Benchmark for LaNiIn4 (Cmcm)

### Volume
| source | value | notes |
|---|---|---|
| GGA-PBE | 23.48 Å³/atom | calculated |
| r²SCAN | 22.98 Å³/atom | calculated |
| r2SCAN+rVV10 | 22.61 Å³/atom | calculated |
| lab | 22.78 Å³/atom | diffraction |